First-principles data

We ran PET-OMAD-S (machine-learned potential) on Cu2SnS3 (space group Cm) (Cm order) and found that its polycrystalline transverse sound velocity is 1.861 km s⁻¹ and its θD^el is 232.4 K. In the lab, Cu2SnS3 (phase not stated) shows a Debye temperature of 214 K.
We ran MACE-MPA-0 (machine-learned potential) on SiC (space group Cm) (-0.8% uniaxial strain along [010]) and found that its atomic volume is 10.9 Å³/atom. As measured, unstrained SiC (R3m) has a volume of 10.36 Å³/atom (diffraction).